Calculations on double perovskite Sr₂AlSbO₆ with DFT (PBEsol) yield a lowest zone-center optical phonon frequency (negative if imaginary) of -93.52 1/cm, a mean electronic dielectric constant ε_∞ of 3.982, a long-wavelength refractive index n_∞ averaged over polarisation directions of 1.996 and a n_e − n_o of 0.000. Calculations on C4H5N3O5 (P-1) with r2SCAN+D3(BJ) yield a volume of 9.4 Å³ per atom. As measured, it has a volume of 9.84 Å³/atom (170 K, diffraction). With DFT (PBEsol), we obtain for MgHg₂ZnSe₄ (C2) a theoretical density of 6.331 g cm⁻³ and an average nearest-neighbor distance of 2.515 Å. Calculations on TiCuAgF8 (P3m1) (at 12 GPa) with PBEsol+DMFT yield a largest lasting magnetic moment of any d shell in the paramagnetic regime of 0.977 μ_B, a largest equal-time local magnetic moment of any d shell of 0.992 μ_B and a quasiparticle mass enhancement of 1.000.